## ordered Sn0.5Si1.5GeC in Cm, -1% biaxial strain in the (001) plane
DFT (r2SCAN) results
calculated energy band gap: 0.00 eV

## V2Ca3SrO9 in P-3m1
PBE+U results
total magnetic moment per atom: 0.00 μ_B/atom

## ordered Hf0.5Zr0.5NbO4 in Pmm2, -1% biaxial strain in the (001) plane
PW91 results
volume: 10.9 Å^3/atom

## η-Sn4Au in Ccce, -2.25% biaxial strain in the (001) plane
DFT (PBE) results
volume: 26.2 Å^3/atom
measured: unstrained Sn4Au (Aea2): volume 24.84 Å³/atom (diffraction)